Calculated properties

Calculations on GeBi<sub>2</sub>Sb<sub>2</sub>Te<sub>7</sub> [P-3m1, No. 164] with TASK yield a theoretical bandgap of 0.66 eV.
Calculations on KMgBiI6 [P312] (+1.5% biaxial strain in the (0001) plane) with r2SCAN+rVV10 yield an effective mass of electrons of 0.93 m_0.
Calculations on SbTeO [I4/mmm, No. 139] with SCAN yield a DOS within ~0.2 eV of E<sub>F</sub> of 0.169 states/eV per atom.
Calculations on CsFe<sub>2</sub>P<sub>2</sub> [I4/mmm, No. 139] with r2SCAN+SOC yield a DOS within ~0.2 eV of E<sub>F</sub> of 0.695 states/eV per atom.
With rMGGAC, we obtain for nickel tantalate [Cmmm, No. 65] (remark: not the ground state) a magnetic moment of 0.22 μB/atom.
With PET-MAD-S 1.6 (machine-learned potential), we obtain for ordered In<sub>0.25</sub>Al<sub>0.75</sub>Sb<sub>0.75</sub>As<sub>0.25</sub> [P3m1, No. 156] (-1% equibiaxial strain in (11-20)) an average volume per atom of 28.7 Å³ per atom.
Calculations on TmCuGe [P6<sub>3</sub>mc, No. 186] (uniaxial strain ∥ [11-20]: +2.4%, transverse dimensions constant) with PBEsol yield a DOS within ~0.2 eV of E<sub>F</sub> of 2.865 states/eV per atom, a spin polarization P close to the Fermi level of -84.59 %, a largest on-site spin moment of 1.450 μB, a total energy per atom referenced to zero strain of 5.973 meV per atom and a uniaxial normal stress (compression negative) of 4.100 GPa.
Calculations on Rb<sub>2</sub>CsNbO<sub>4</sub> [I-42m, No. 121] ([001]–[100] shear strain: +4.5%) with r2SCAN (remark: doubtful) yield a harmonic mean of the directional hole effective masses of 3.007 m_0.
With PET-MAD-S 1.6 (machine-learned potential), we obtain for HgPbSSe [P2/m] (at 1.5 GPa) an average volume per atom of 25.5 Å³ per atom.
With r2SCAN, we obtain for TiFe6Ge4Si2 [P6/mmm] (+3% uniaxial strain along [1-100]) (remark: doubtful: this method may have relaxed the cell to another structure than the given one) a total energy per atom referenced to zero strain of 7.059 meV per atom and a uniaxial normal stress (compression negative) of 5.554 GPa.
With PBEsol, we obtain for MnRuPt<sub>2</sub>Ni<sub>2</sub> [P2/m, No. 10] a mean bond length between the Ru site and its 12 nearest neighbours of 2.618 Å.
Calculations on CaLaAu<sub>2</sub>Pb<sub>2</sub> [P-3m1, No. 164] with MACE-MPA-0 (machine-learned potential) yield a formation energy of -0.60 eV/atom.
Calculations on CoRuNi<sub>16</sub> [C2/m, No. 12] (lattice parameters set to CoRuCu<sub>16</sub> values) with r2SCAN yield a DOS within ~0.4 eV of E<sub>F</sub> of 1.093 states/eV per atom, a spin polarization P close to the Fermi level of -69.38 % and a largest on-site spin moment of 2.109 μB.
Calculations on ordered Al<sub>0.25</sub>In<sub>0.125</sub>Ga<sub>0.625</sub>As<sub>0.875</sub>Sb<sub>0.125</sub> [Pm, No. 6] (-1% axial strain in the [001] direction) with PBEsol yield a total energy per atom referenced to zero strain of 0.877 meV per atom and a uniaxial normal stress (compression negative) of -1.114 GPa.
Calculations on NaGaCr<sub>2</sub>O<sub>8</sub> [C2/m, No. 12] (+2.4% equibiaxial strain in (100)) with r2SCAN yield a theoretical bandgap of 2.26 eV.
With rev-vdW-DF2, we obtain for Mn<sub>2</sub>Co<sub>3</sub>GaS<sub>8</sub> [R-3m, No. 166] (remark: not the ground state) a theoretical bandgap of 0.00 eV.
With r2SCAN, we obtain for Pb<sub>2</sub>SnS<sub>3</sub> [Immm, No. 71] (relaxed from Immm) an elastic-constant Debye temperature T<sub>D</sub> of 246.0 K.
Calculations on TaFe<sub>4</sub>Cd [F-43m, No. 216] with PBEsol yield a second-order elastic constant C<sub>44</sub> of 111.5 GPa, a largest on-site spin moment of 1.681 μB, a VRH Poisson's ratio of 0.288, a longitudinal wave velocity of the polycrystalline aggregate of 5.516 km s⁻¹, a transverse acoustic velocity v<sub>T</sub> in polycrystalline form of 3.010 km s⁻¹ and an elastic-constant Debye temperature T<sub>D</sub> of 427.4 K.
Calculations on Ba<sub>4</sub>CoNi<sub>3</sub>Ga<sub>8</sub> [Cm, No. 8] with SG4 yield a DOS within ~0.4 eV of E<sub>F</sub> of 0.649 states/eV per atom.
Calculations on LaY2B6 [R-3m] with r2SCAN yield a DOS within ~0.2 eV of E<sub>F</sub> of 0.421 states/eV per atom.
With LDA, we obtain for CoNi<sub>5</sub> [P-62m, No. 189] a theoretical bandgap of 0.00 eV.
Calculations on GeSnSSe3 [Cm] with HSE06 yield a theoretical direct gap E<sub>g</sub>,dir of 1.139 eV.
Calculations on C<sub>2</sub>N<sub>4</sub>O<sub>4</sub>S<sub>3</sub> [C2/c, No. 15] (under an applied pressure of 4.5 GPa) with LDA yield an average volume per atom of 11.8 Å³ per atom. Measurements on C2N4O4S3 (C2/c) at ambient pressure find a volume of 15.61 Å³/atom (293 K, diffraction).
Calculations on WC [P63/mmc] with mBEEF yield an average volume per atom of 10.3 Å³ per atom. In experiments on WC (P-6m2), the volume is 10.32 Å³/atom (diffraction).
With r2SCAN, we obtain for ZrNb<sub>2</sub>Si<sub>2</sub>C<sub>5</sub> [P3m1, No. 156] (ordering with P3m1 symmetry, 40% of pairs unlike) a DOS within ~0.4 eV of E<sub>F</sub> of 0.272 states/eV per atom and a ΔE relative to the P3m1 ordered structure (20% unlike pairs) of 50.09 meV per atom.
Calculations on tetragonal Cs2RuCl5Br [I4mm] (+0.75% [100] uniaxial strain) with PBEsol+DMFT yield a highest long-lived on-site d-electron moment in the paramagnetic (PM) phase of 1.754 μB and a largest instantaneous d-shell moment m<sub>inst</sub> of 2.136 μB.
With PBEsol+SOC, we obtain for Co<sub>3</sub>Ga [Pm-3m, No. 221] (-2% equibiaxial strain in (001)) a DOS within ~0.2 eV of E<sub>F</sub> of 1.568 states/eV per atom, a largest on-site spin moment of 1.389 μB and a largest orbital moment magnitude on any atom of 0.083 μB.
Calculations on LiGaPb2O6 [P-31m] with r2SCAN yield a formation energy of -1.29 eV/atom.
With N12, we obtain for BaSrMgH<sub>6</sub> [P3m1, No. 156] a G<sub>Hill</sub> of 36.21 GPa, a Hill Young's modulus E<sub>H</sub> of 84.93 GPa, a second-order elastic constant C<sub>11</sub> of 96.22 GPa, a second-order elastic constant C<sub>12</sub> of 14.62 GPa and a second-order elastic constant C<sub>13</sub> of 21.41 GPa.
With MACE-MPA-0 (machine-learned potential), we obtain for TaMoC<sub>2</sub> [P-6m2, No. 187] a second-order elastic constant C<sub>44</sub> of 65.81 GPa, a VRH Poisson's ratio of 0.358, a longitudinal wave velocity of the polycrystalline aggregate of 6.700 km s⁻¹, a transverse acoustic velocity v<sub>T</sub> in polycrystalline form of 3.147 km s⁻¹ and an elastic-constant Debye temperature T<sub>D</sub> of 474.9 K.
With HSE06, we obtain for HfZrMoTiO<sub>8</sub> [P222, No. 16] (-0.8% axial strain in the [010] direction) a theoretical bandgap of 1.95 eV.
Calculations on magnesium metasilicate post-perovskite with HSE06+BSE yield a R(589 nm) of 8.759 % and a 589 nm refractive index of 1.841. When MgSiO3 (clinoenstatite, P21/c) is measured, the refractive index is 1.654 (at 589 nm).